Computed values

Crystal & Space group & Functional & Remark & Elastic Debye temperature [K] & observed \\
\hline
NbNi2Cu & I4/mmm & PBEsol & - & 401.6 & - \\
Pt3Cd & No. 187 & PBEsol & - & 244.5 & - \\
Ca4PTe2Cl & No. 139 & PBEsol & - & 281.8 & - \\
K2Cu2SSe & No. 38 & PBEsol & - & 186.6 & - \\
Ba4FeCuO6 & No. 12 & PBEsol & - & 305.3 & - \\
SrPb2SnTe4 & No. 123 & HSE06 & - & 190.0 & - \\
Ba2Cu3O5 & No. 65 & PBEsol & - & 375.0 & - \\
BaSrTe2 & No. 160 & PBEsol & - & 180.8 & - \\
Cd2Mg3S3Se2 & No. 160 & PBEsol & - & 242.2 & - \\
Au2GeSb & No. 160 & PBEsol & - & 122.0 & - \\
Pd4Si3Ge & No. 6 & PBEsol & - & 385.3 & - \\
PdAu2In & No. 123 & PBEsol & - & 188.8 & - \\
InAl4Sb4As & No. 8 & PET-MAD-S 1.6+D3(BJ) (machine-learned potential) & - & 267.9 & - \\
Pd4Au & No. 12 & PBEsol & doubtful: it relaxed to a cell whose proportions differ from the given one's by over 8% & 258.0 & - \\
Al5P3As2 & Imm2 & GFN1-xTB (tight binding) & - & 411.1 & - \\
Hf2NbSb & No. 123 & PBEsol & - & 303.7 & - \\
MgHfAgZn & F-43m & BEEF-vdW & - & 266.2 & - \\
LiNa3I4 & No. 121 & PBEsol & - & 78.34 & - \\
SrPtSb2 & No. 65 & PBEsol & - & 188.6 & - \\
TlMgScCl6 & P312 & HSE06 & - & 174.6 & - \\
In5N2PAs2 & No. 8 & PET-OMat-S (machine-learned potential) & - & 274.2 & - \\
GaAsSSe3 & P1 & PBEsol & - & 184.6 & - \\
Rb2AuCuS2 & No. 12 & PBEsol & - & 136.8 & - \\
Cu2MgSiTe4 & I-42m & PBEsol & - & 221.4 & - \\
Ca2AsN3 & No. 36 & PET-OMat-S (machine-learned potential) & - & 471.5 & - \\
TaAu2 & No. 191 & PBEsol & - & 254.1 & - \\
Al2Ru & No. 123 & r2SCAN & - & 577.8 & Al2Ru (orthorhombic TiSi2 type, Fddd): Debye temperature = 520 K (ceramic, from elastic constants, ultrasonic pulse echo) \\
CaPdAuAg & No. 119 & PBEsol & - & 244.0 & - \\
IrNiSi2 & No. 26 & PBEsol & - & 401.6 & - \\
Ba2Au3Ga & No. 25 & HSE06 & - & 150.9 & - \\
InNi2Sn & No. 123 & PBEsol & - & 255.1 & - \\
Li2MgZnSb2 & P-4m2 & SOGGA & - & 293.4 & - \\